Simulation summary

Formula  Symmetry  Functional  Result  experiment
Ta2VWN6  Pmm2  r2SCAN  largest atomic moment 0.60 μB; magnetisation 0.07 T; size of the spin polarisation at Fermi level 4 %; lead of parallel spins over the best other order 0.0 meV per magnetic atom  -
MnVO3F  Cc  r²SCAN+U  largest atomic moment 4.01 μB; magnetisation 0.87 T; lead of parallel spins over the best other order 5 meV per magnetic atom  -
NaMnF4  P21/c  HSE06  largest atomic moment 3.26 μB; magnetisation 0.59 T; lead of parallel spins over the best other order 0.0 meV per magnetic atom  ordered moment = 3.52 μB (for Mn, at a low temperature, by neutron diffraction, on a powder)
CsVTe3  P63/mmc  PBE  largest atomic moment 0.91 μB; magnetisation 0.00 T; size of the spin polarisation at Fermi level 0.0 %; lead of parallel spins over the best other order -3 meV per magnetic atom  -
SrLaV2O6  Fm-3m  r2SCAN  largest atomic moment 1.06 μB; magnetisation 0.00 T; size of the spin polarisation at Fermi level 0.0 %; lead of parallel spins over the best other order -54 meV per magnetic atom  -
Rb2NaCrCl6  Fm-3m  r²SCAN+U  largest atomic moment 2.74 μB; magnetisation 0.00 T; lead of parallel spins over the best other order -1 meV per magnetic atom  -
EuPd2Sb  Fm-3m  r2SCAN  largest atomic moment 6.64 μB; magnetisation 0.00 T; size of the spin polarisation at Fermi level 0.0 %; lead of parallel spins over the best other order -9 meV per magnetic atom  -
KSrRuO4  Cmcm  r2SCAN  largest atomic moment 1.34 μB; magnetisation 0.00 T; lead of parallel spins over the best other order -112 meV per magnetic atom  -
TiCoSi  P-62m  r2SCAN  largest atomic moment 0.92 μB; magnetisation 0.00 T; size of the spin polarisation at Fermi level 0.0 %; lead of parallel spins over the best other order -30 meV per magnetic atom  -
Fe2UO6  P-31m  r2SCAN  largest atomic moment 3.85 μB; magnetisation 0.00 T; lead of parallel spins over the best other order -23 meV per magnetic atom  -
Mn2VO5  C2/c  r²SCAN+U  largest atomic moment 4.11 μB; magnetisation 0.00 T; lead of parallel spins over the best other order -12.5 meV per magnetic atom  -
Cu2ZnTcO6  P-1  r2SCAN  largest atomic moment 0.58 μB; magnetisation 0.11 T; size of the spin polarisation at Fermi level 100 %  -
copper titanate  Cc  r²SCANh  largest atomic moment 0.71 μB; magnetisation 0.00 T; lead of parallel spins over the best other order -7 meV per magnetic atom  -
EuAu2  P6/mmm  PBE  largest atomic moment 6.78 μB; magnetisation 1.11 T; size of the spin polarisation at Fermi level 48 %; lead of parallel spins over the best other order 6 meV per magnetic atom  -
manganese(II) bromide  C2/m  r²SCAN+rVV10  largest atomic moment 4.47 μB; magnetisation 0.00 T; lead of parallel spins over the best other order -34 meV per magnetic atom  MnBr2 (trigonal, P-3m1): ordered moment = 5 μB (for Mn, 1.35 K)
Ti3Mn  Pm-3n  PBEsol  largest atomic moment 1.73 μB; magnetisation 0.00 T; size of the spin polarisation at Fermi level 0.0 %; lead of parallel spins over the best other order -16 meV per magnetic atom  -